{"compound": "ordered Mg2.5Zn0.5Sb2", "space_group": "Pm", "method": "r²SCAN", "largest eigenvalue of κ_lat (r2SCAN, phonon BTE, T = 300 K) [W/(m K)]": 1.23}
{"compound": "CdGa2GeN4", "space_group": "Pmn21", "system": "temperature: 300", "method": "r2SCAN+rVV10", "largest eigenvalue of κ_lat (r2SCAN, phonon BTE, T = 300 K) [W/(m K)]": 49.21, "mean κ_lat at 300 K with no phonon–isotope scattering (r2SCAN phonon BTE) [W/(m K)]": 47.91, "four-phonon (4ph) share of scattering among the phonons responsible for heat transport at 300 K from the Peierls–Boltzmann equation in r2SCAN [%]": 3.5, "phonon mean free path at 50% cumulative lattice thermal conductivity at 300 K (BTE, r2SCAN) [nm]": 504.7, "lattice contribution to the thermal conductivity along a at 300 K (Boltzmann transport, r2SCAN functional) [W/(m K)]": 46.23, "lattice thermal conductivity along the b axis at 300 K (BTE, r2SCAN) [W/(m K)]": 39.10}
{"compound": "ZnGa4P4S", "space_group": "R3m", "method": "r2SCAN+rVV10", "largest eigenvalue of κ_lat (r2SCAN, phonon BTE, T = 300 K) [W/(m K)]": 36.10}
{"compound": "LiAgGa2Te4", "space_group": "I-42m", "system": "temperature: 300", "method": "r2SCAN+rVV10", "largest eigenvalue of κ_lat (r2SCAN, phonon BTE, T = 300 K) [W/(m K)]": 3.34, "mean κ_lat at 300 K with no phonon–isotope scattering (r2SCAN phonon BTE) [W/(m K)]": 2.83, "four-phonon (4ph) share of scattering among the phonons responsible for heat transport at 300 K from the Peierls–Boltzmann equation in r2SCAN [%]": 21.9, "phonon mean free path at 50% cumulative lattice thermal conductivity at 300 K (BTE, r2SCAN) [nm]": 38.6, "lattice contribution to the thermal conductivity along a at 300 K (Boltzmann transport, r2SCAN functional) [W/(m K)]": 3.34, "lattice thermal conductivity along the b axis at 300 K (BTE, r2SCAN) [W/(m K)]": 3.34}
{"compound": "Cs2KSb", "space_group": "P63/mmc", "system": "temperature: 300", "method": "r2SCAN+rVV10", "largest eigenvalue of κ_lat (r2SCAN, phonon BTE, T = 300 K) [W/(m K)]": 0.66, "mean κ_lat at 300 K with no phonon–isotope scattering (r2SCAN phonon BTE) [W/(m K)]": 0.58, "four-phonon (4ph) share of scattering among the phonons responsible for heat transport at 300 K from the Peierls–Boltzmann equation in r2SCAN [%]": 14.9, "phonon mean free path at 50% cumulative lattice thermal conductivity at 300 K (BTE, r2SCAN) [nm]": 11.4, "lattice contribution to the thermal conductivity along a at 300 K (Boltzmann transport, r2SCAN functional) [W/(m K)]": 0.53, "lattice thermal conductivity along the b axis at 300 K (BTE, r2SCAN) [W/(m K)]": 0.53}
{"compound": "ordered In0.25Al0.75As", "space_group": "I-42m", "system": "temperature: 300", "method": "r2SCAN+rVV10", "largest eigenvalue of κ_lat (r2SCAN, phonon BTE, T = 300 K) [W/(m K)]": 29.34, "mean κ_lat at 300 K with no phonon–isotope scattering (r2SCAN phonon BTE) [W/(m K)]": 27.93, "four-phonon (4ph) share of scattering among the phonons responsible for heat transport at 300 K from the Peierls–Boltzmann equation in r2SCAN [%]": 12.7, "phonon mean free path at 50% cumulative lattice thermal conductivity at 300 K (BTE, r2SCAN) [nm]": 340.4, "lattice contribution to the thermal conductivity along a at 300 K (Boltzmann transport, r2SCAN functional) [W/(m K)]": 29.34, "lattice thermal conductivity along the b axis at 300 K (BTE, r2SCAN) [W/(m K)]": 29.34}
{"compound": "ZnBe3Se4", "space_group": "P-43m", "system": "temperature: 300", "method": "r2SCAN+rVV10", "largest eigenvalue of κ_lat (r2SCAN, phonon BTE, T = 300 K) [W/(m K)]": 29.43, "mean κ_lat at 300 K with no phonon–isotope scattering (r2SCAN phonon BTE) [W/(m K)]": 33.66, "four-phonon (4ph) share of scattering among the phonons responsible for heat transport at 300 K from the Peierls–Boltzmann equation in r2SCAN [%]": 6.4, "phonon mean free path at 50% cumulative lattice thermal conductivity at 300 K (BTE, r2SCAN) [nm]": 158.3, "lattice contribution to the thermal conductivity along a at 300 K (Boltzmann transport, r2SCAN functional) [W/(m K)]": 29.43, "lattice thermal conductivity along the b axis at 300 K (BTE, r2SCAN) [W/(m K)]": 29.43}
{"compound": "Sr2CaNb4O8Te", "space_group": "P21/m", "system": "temperature: 300", "method": "r²SCAN", "largest eigenvalue of κ_lat (r2SCAN, phonon BTE, T = 300 K) [W/(m K)]": 10.41, "mean κ_lat at 300 K with no phonon–isotope scattering (r2SCAN phonon BTE) [W/(m K)]": 7.58, "four-phonon (4ph) share of scattering among the phonons responsible for heat transport at 300 K from the Peierls–Boltzmann equation in r2SCAN [%]": 5.2, "phonon mean free path at 50% cumulative lattice thermal conductivity at 300 K (BTE, r2SCAN) [nm]": 18.1, "lattice contribution to the thermal conductivity along a at 300 K (Boltzmann transport, r2SCAN functional) [W/(m K)]": 10.20, "lattice thermal conductivity along the b axis at 300 K (BTE, r2SCAN) [W/(m K)]": 10.41}
{"compound": "MgCd2As2", "space_group": "I41/acd", "system": "temperature: 300", "method": "r2SCAN+rVV10", "largest eigenvalue of κ_lat (r2SCAN, phonon BTE, T = 300 K) [W/(m K)]": 0.83, "mean κ_lat at 300 K with no phonon–isotope scattering (r2SCAN phonon BTE) [W/(m K)]": 0.83, "four-phonon (4ph) share of scattering among the phonons responsible for heat transport at 300 K from the Peierls–Boltzmann equation in r2SCAN [%]": 13.4, "phonon mean free path at 50% cumulative lattice thermal conductivity at 300 K (BTE, r2SCAN) [nm]": 66.2, "lattice contribution to the thermal conductivity along a at 300 K (Boltzmann transport, r2SCAN functional) [W/(m K)]": 0.83, "lattice thermal conductivity along the b axis at 300 K (BTE, r2SCAN) [W/(m K)]": 0.83}
{"compound": "Ba2AlTaO6", "space_group": "Fm-3m", "system": "temperature: 300", "method": "r²SCAN", "largest eigenvalue of κ_lat (r2SCAN, phonon BTE, T = 300 K) [W/(m K)]": 8.77, "mean κ_lat at 300 K with no phonon–isotope scattering (r2SCAN phonon BTE) [W/(m K)]": 8.82, "four-phonon (4ph) share of scattering among the phonons responsible for heat transport at 300 K from the Peierls–Boltzmann equation in r2SCAN [%]": 4.3, "phonon mean free path at 50% cumulative lattice thermal conductivity at 300 K (BTE, r2SCAN) [nm]": 54.0, "lattice contribution to the thermal conductivity along a at 300 K (Boltzmann transport, r2SCAN functional) [W/(m K)]": 8.77, "lattice thermal conductivity along the b axis at 300 K (BTE, r2SCAN) [W/(m K)]": 8.77}
{"compound": "Ti2Ta2O9", "space_group": "Pmmn", "system": "temperature: 300", "method": "r²SCAN", "largest eigenvalue of κ_lat (r2SCAN, phonon BTE, T = 300 K) [W/(m K)]": 9.03, "mean κ_lat at 300 K with no phonon–isotope scattering (r2SCAN phonon BTE) [W/(m K)]": 5.72, "four-phonon (4ph) share of scattering among the phonons responsible for heat transport at 300 K from the Peierls–Boltzmann equation in r2SCAN [%]": 8.3, "phonon mean free path at 50% cumulative lattice thermal conductivity at 300 K (BTE, r2SCAN) [nm]": 33.6, "lattice contribution to the thermal conductivity along a at 300 K (Boltzmann transport, r2SCAN functional) [W/(m K)]": 2.91, "lattice thermal conductivity along the b axis at 300 K (BTE, r2SCAN) [W/(m K)]": 9.03}
{"compound": "CdInSbTe", "space_group": "R3m", "system": "temperature: 300", "method": "r²SCAN", "largest eigenvalue of κ_lat (r2SCAN, phonon BTE, T = 300 K) [W/(m K)]": 6.07, "mean κ_lat at 300 K with no phonon–isotope scattering (r2SCAN phonon BTE) [W/(m K)]": 6.07, "four-phonon contribution to the total scattering rate of heat-carrying phonons at 300 K (r2SCAN) [%]": 21, "phonon mean free path at 50% cumulative lattice thermal conductivity at 300 K (BTE, r2SCAN) [nm]": 144.9, "lattice contribution to the thermal conductivity along a at 300 K (Boltzmann transport, r2SCAN functional) [W/(m K)]": 6.07, "lattice thermal conductivity along the b axis at 300 K (BTE, r2SCAN) [W/(m K)]": 6.07}
{"compound": "ordered Cd0.5Zn0.5As2", "space_group": "F222", "system": "temperature: 300", "method": "r2SCAN+rVV10", "largest eigenvalue of κ_lat (r2SCAN, phonon BTE, T = 300 K) [W/(m K)]": 4.90, "mean κ_lat at 300 K with no phonon–isotope scattering (r2SCAN phonon BTE) [W/(m K)]": 3.91, "four-phonon (4ph) share of scattering among the phonons responsible for heat transport at 300 K from the Peierls–Boltzmann equation in r2SCAN [%]": 8.1, "phonon mean free path at 50% cumulative lattice thermal conductivity at 300 K (BTE, r2SCAN) [nm]": 67.8, "lattice contribution to the thermal conductivity along a at 300 K (Boltzmann transport, r2SCAN functional) [W/(m K)]": 3.56, "lattice thermal conductivity along the b axis at 300 K (BTE, r2SCAN) [W/(m K)]": 3.18}
{"compound": "TlHg3Cd3SnSb3Se12", "space_group": "R3", "system": "temperature: 300", "method": "r2SCAN+rVV10", "largest eigenvalue of κ_lat (r2SCAN, phonon BTE, T = 300 K) [W/(m K)]": 0.36, "mean κ_lat at 300 K with no phonon–isotope scattering (r2SCAN phonon BTE) [W/(m K)]": 0.28, "four-phonon (4ph) share of scattering among the phonons responsible for heat transport at 300 K from the Peierls–Boltzmann equation in r2SCAN [%]": 24.5, "phonon mean free path at 50% cumulative lattice thermal conductivity at 300 K (BTE, r2SCAN) [nm]": 6.4, "lattice contribution to the thermal conductivity along a at 300 K (Boltzmann transport, r2SCAN functional) [W/(m K)]": 0.23, "lattice thermal conductivity along the b axis at 300 K (BTE, r2SCAN) [W/(m K)]": 0.23}
{"compound": "BeTa2SiO8", "space_group": "I-4m2", "system": "temperature: 300", "method": "r²SCAN", "largest eigenvalue of κ_lat (r2SCAN, phonon BTE, T = 300 K) [W/(m K)]": 15.03, "mean κ_lat at 300 K with no phonon–isotope scattering (r2SCAN phonon BTE) [W/(m K)]": 14.20, "four-phonon (4ph) share of scattering among the phonons responsible for heat transport at 300 K from the Peierls–Boltzmann equation in r2SCAN [%]": 4.0, "phonon mean free path at 50% cumulative lattice thermal conductivity at 300 K (BTE, r2SCAN) [nm]": 56.9, "lattice contribution to the thermal conductivity along a at 300 K (Boltzmann transport, r2SCAN functional) [W/(m K)]": 15.03, "lattice thermal conductivity along the b axis at 300 K (BTE, r2SCAN) [W/(m K)]": 15.03}
{"compound": "BePt2S3", "space_group": "I-4m2", "system": "temperature: 300", "method": "r²SCAN", "largest eigenvalue of κ_lat (r2SCAN, phonon BTE, T = 300 K) [W/(m K)]": 65.53, "mean κ_lat at 300 K with no phonon–isotope scattering (r2SCAN phonon BTE) [W/(m K)]": 53.40, "four-phonon (4ph) share of scattering among the phonons responsible for heat transport at 300 K from the Peierls–Boltzmann equation in r2SCAN [%]": 7.3, "phonon mean free path at 50% cumulative lattice thermal conductivity at 300 K (BTE, r2SCAN) [nm]": 183.1, "lattice contribution to the thermal conductivity along a at 300 K (Boltzmann transport, r2SCAN functional) [W/(m K)]": 65.53, "lattice thermal conductivity along the b axis at 300 K (BTE, r2SCAN) [W/(m K)]": 65.53}
{"compound": "SbSiTe3", "space_group": "R-3", "system": "temperature: 300", "method": "r2SCAN+rVV10", "largest eigenvalue of κ_lat (r2SCAN, phonon BTE, T = 300 K) [W/(m K)]": 2.70, "mean κ_lat at 300 K with no phonon–isotope scattering (r2SCAN phonon BTE) [W/(m K)]": 2.07, "four-phonon (4ph) share of scattering among the phonons responsible for heat transport at 300 K from the Peierls–Boltzmann equation in r2SCAN [%]": 7.4, "phonon mean free path at 50% cumulative lattice thermal conductivity at 300 K (BTE, r2SCAN) [nm]": 32.7, "lattice contribution to the thermal conductivity along a at 300 K (Boltzmann transport, r2SCAN functional) [W/(m K)]": 2.70, "lattice thermal conductivity along the b axis at 300 K (BTE, r2SCAN) [W/(m K)]": 2.70, "experiment": "thermal conductivity 1 W/(m K) (polycrystal, 310 K, less the electrons' part)"}
{"compound": "Na2InAlSn4", "space_group": "P21", "system": "temperature: 300", "method": "r2SCAN+rVV10", "largest eigenvalue of κ_lat (r2SCAN, phonon BTE, T = 300 K) [W/(m K)]": 1.19, "four-phonon (4ph) share of scattering among the phonons responsible for heat transport at 300 K from the Peierls–Boltzmann equation in r2SCAN [%]": 8.4, "phonon mean free path at 50% cumulative lattice thermal conductivity at 300 K (BTE, r2SCAN) [nm]": 46.3, "lattice contribution to the thermal conductivity along a at 300 K (Boltzmann transport, r2SCAN functional) [W/(m K)]": 0.91, "lattice thermal conductivity along the b axis at 300 K (BTE, r2SCAN) [W/(m K)]": 1.19, "κ_L along c at 300 K (r2SCAN-BTE) [W/(m K)]": 1.06}
{"compound": "ZnInAlAs2Se", "space_group": "Cm", "system": "temperature: 300", "method": "r²SCAN", "largest eigenvalue of κ_lat (r2SCAN, phonon BTE, T = 300 K) [W/(m K)]": 11.86, "mean κ_lat at 300 K with no phonon–isotope scattering (r2SCAN phonon BTE) [W/(m K)]": 10.95, "four-phonon (4ph) share of scattering among the phonons responsible for heat transport at 300 K from the Peierls–Boltzmann equation in r2SCAN [%]": 9.7, "phonon mean free path at 50% cumulative lattice thermal conductivity at 300 K (BTE, r2SCAN) [nm]": 195.9, "lattice contribution to the thermal conductivity along a at 300 K (Boltzmann transport, r2SCAN functional) [W/(m K)]": 11.52, "lattice thermal conductivity along the b axis at 300 K (BTE, r2SCAN) [W/(m K)]": 11.86}
{"compound": "CeHf3O8", "space_group": "P-1", "method": "r²SCAN", "largest eigenvalue of κ_lat (r2SCAN, phonon BTE, T = 300 K) [W/(m K)]": 3.74}
{"compound": "CdZnTeSe", "space_group": "R3m", "method": "r2SCAN+rVV10", "largest eigenvalue of κ_lat (r2SCAN, phonon BTE, T = 300 K) [W/(m K)]": 7.02}
{"compound": "IrAsTe", "space_group": "P213", "system": "temperature: 300", "method": "r2SCAN+rVV10", "largest eigenvalue of κ_lat (r2SCAN, phonon BTE, T = 300 K) [W/(m K)]": 21.89, "mean κ_lat at 300 K with no phonon–isotope scattering (r2SCAN phonon BTE) [W/(m K)]": 22.58, "four-phonon (4ph) share of scattering among the phonons responsible for heat transport at 300 K from the Peierls–Boltzmann equation in r2SCAN [%]": 1.9, "phonon mean free path at 50% cumulative lattice thermal conductivity at 300 K (BTE, r2SCAN) [nm]": 138.8, "lattice contribution to the thermal conductivity along a at 300 K (Boltzmann transport, r2SCAN functional) [W/(m K)]": 21.89, "lattice thermal conductivity along the b axis at 300 K (BTE, r2SCAN) [W/(m K)]": 21.89}
{"compound": "Cs5SiBiAs2", "space_group": "Pnma", "method": "r²SCAN", "largest eigenvalue of κ_lat (r2SCAN, phonon BTE, T = 300 K) [W/(m K)]": 0.29}
{"compound": "Pt4AsS7", "space_group": "P2/m", "system": "temperature: 300", "method": "r²SCAN", "largest eigenvalue of κ_lat (r2SCAN, phonon BTE, T = 300 K) [W/(m K)]": 78.20, "mean κ_lat at 300 K with no phonon–isotope scattering (r2SCAN phonon BTE) [W/(m K)]": 39.92, "four-phonon (4ph) share of scattering among the phonons responsible for heat transport at 300 K from the Peierls–Boltzmann equation in r2SCAN [%]": 5.1, "phonon mean free path at 50% cumulative lattice thermal conductivity at 300 K (BTE, r2SCAN) [nm]": 169.8, "lattice contribution to the thermal conductivity along a at 300 K (Boltzmann transport, r2SCAN functional) [W/(m K)]": 31.14, "lattice thermal conductivity along the b axis at 300 K (BTE, r2SCAN) [W/(m K)]": 78.20}
{"compound": "HgZnSnTe4", "space_group": "I-4", "system": "temperature: 300", "method": "r2SCAN+rVV10", "largest eigenvalue of κ_lat (r2SCAN, phonon BTE, T = 300 K) [W/(m K)]": 1.45, "mean κ_lat at 300 K with no phonon–isotope scattering (r2SCAN phonon BTE) [W/(m K)]": 1.46, "four-phonon (4ph) share of scattering among the phonons responsible for heat transport at 300 K from the Peierls–Boltzmann equation in r2SCAN [%]": 17.0, "phonon mean free path at 50% cumulative lattice thermal conductivity at 300 K (BTE, r2SCAN) [nm]": 60.1, "lattice contribution to the thermal conductivity along a at 300 K (Boltzmann transport, r2SCAN functional) [W/(m K)]": 1.45, "lattice thermal conductivity along the b axis at 300 K (BTE, r2SCAN) [W/(m K)]": 1.45}
{"compound": "beryllium silicate (Be2SiO4)", "space_group": "Pc", "system": "temperature: 300", "method": "r²SCAN", "largest eigenvalue of κ_lat (r2SCAN, phonon BTE, T = 300 K) [W/(m K)]": 95.80, "mean κ_lat at 300 K with no phonon–isotope scattering (r2SCAN phonon BTE) [W/(m K)]": 78.10, "four-phonon (4ph) share of scattering among the phonons responsible for heat transport at 300 K from the Peierls–Boltzmann equation in r2SCAN [%]": 1.6, "phonon mean free path at 50% cumulative lattice thermal conductivity at 300 K (BTE, r2SCAN) [nm]": 150.6, "lattice contribution to the thermal conductivity along a at 300 K (Boltzmann transport, r2SCAN functional) [W/(m K)]": 76.20, "lattice thermal conductivity along the b axis at 300 K (BTE, r2SCAN) [W/(m K)]": 60.34}
{"compound": "Ag2MgAl2Se5", "space_group": "P21", "system": "temperature: 300", "method": "r2SCAN+rVV10", "largest eigenvalue of κ_lat (r2SCAN, phonon BTE, T = 300 K) [W/(m K)]": 0.49, "mean κ_lat at 300 K with no phonon–isotope scattering (r2SCAN phonon BTE) [W/(m K)]": 0.44, "four-phonon (4ph) share of scattering among the phonons responsible for heat transport at 300 K from the Peierls–Boltzmann equation in r2SCAN [%]": 23.6, "phonon mean free path at 50% cumulative lattice thermal conductivity at 300 K (BTE, r2SCAN) [nm]": 10.2, "lattice contribution to the thermal conductivity along a at 300 K (Boltzmann transport, r2SCAN functional) [W/(m K)]": 0.49, "lattice thermal conductivity along the b axis at 300 K (BTE, r2SCAN) [W/(m K)]": 0.45}
{"compound": "ordered Mg0.25Zn0.75S", "space_group": "P-43m", "system": "temperature: 300", "method": "r²SCAN", "largest eigenvalue of κ_lat (r2SCAN, phonon BTE, T = 300 K) [W/(m K)]": 19.12, "mean κ_lat at 300 K with no phonon–isotope scattering (r2SCAN phonon BTE) [W/(m K)]": 19.84, "four-phonon (4ph) share of scattering among the phonons responsible for heat transport at 300 K from the Peierls–Boltzmann equation in r2SCAN [%]": 11.3, "phonon mean free path at 50% cumulative lattice thermal conductivity at 300 K (BTE, r2SCAN) [nm]": 281.2, "lattice contribution to the thermal conductivity along a at 300 K (Boltzmann transport, r2SCAN functional) [W/(m K)]": 19.12, "lattice thermal conductivity along the b axis at 300 K (BTE, r2SCAN) [W/(m K)]": 19.12}
{"compound": "Cs2ZnSnTe4", "space_group": "I-42m", "method": "r2SCAN+rVV10", "largest eigenvalue of κ_lat (r2SCAN, phonon BTE, T = 300 K) [W/(m K)]": 1.92}
{"compound": "GeSiTe3", "space_group": "R-3", "system": "temperature: 300", "method": "r2SCAN+rVV10", "largest eigenvalue of κ_lat (r2SCAN, phonon BTE, T = 300 K) [W/(m K)]": 1.06, "mean κ_lat at 300 K with no phonon–isotope scattering (r2SCAN phonon BTE) [W/(m K)]": 0.88, "four-phonon (4ph) share of scattering among the phonons responsible for heat transport at 300 K from the Peierls–Boltzmann equation in r2SCAN [%]": 18.7, "phonon mean free path at 50% cumulative lattice thermal conductivity at 300 K (BTE, r2SCAN) [nm]": 16.0, "lattice contribution to the thermal conductivity along a at 300 K (Boltzmann transport, r2SCAN functional) [W/(m K)]": 1.06, "lattice thermal conductivity along the b axis at 300 K (BTE, r2SCAN) [W/(m K)]": 1.06}
{"compound": "orthorhombic beryllium silicon nitride", "method": "r²SCAN", "largest eigenvalue of κ_lat (r2SCAN, phonon BTE, T = 300 K) [W/(m K)]": 152.57}
{"compound": "AlBAs2", "space_group": "I-42d", "system": "temperature: 300", "method": "r²SCAN", "largest eigenvalue of κ_lat (r2SCAN, phonon BTE, T = 300 K) [W/(m K)]": 95.63, "mean κ_lat at 300 K with no phonon–isotope scattering (r2SCAN phonon BTE) [W/(m K)]": 91.45, "four-phonon (4ph) share of scattering among the phonons responsible for heat transport at 300 K from the Peierls–Boltzmann equation in r2SCAN [%]": 6.6, "phonon mean free path at 50% cumulative lattice thermal conductivity at 300 K (BTE, r2SCAN) [nm]": 501.6, "lattice contribution to the thermal conductivity along a at 300 K (Boltzmann transport, r2SCAN functional) [W/(m K)]": 95.63, "lattice thermal conductivity along the b axis at 300 K (BTE, r2SCAN) [W/(m K)]": 95.63}